{"compound": "ordered InP0.25As0.75", "space_group": "R3m", "system": "-1.2% uniaxial strain along [11-20]", "method": "MACE-MPA-0 (machine-learned potential)", "volume [Å³/atom]": 28.8}
{"compound": "VTaO5", "space_group": "Pm", "method": "PET-MAD-S 1.6 (machine-learned potential)", "volume [Å³/atom]": 12.5, "experiment": "VTaO5 (Pnma): volume = 16.19 Å³/atom (diffraction)"}
{"compound": "Li2PbNAs", "space_group": "P4/mmm", "system": "-1% biaxial strain in the (001) plane", "method": "MACE-MPA-0 (machine-learned potential)", "volume [Å³/atom]": 16.1}
{"compound": "TaKO2S", "space_group": "P4/mmm", "system": "at 10 GPa", "method": "PBE", "volume [Å³/atom]": 15.1}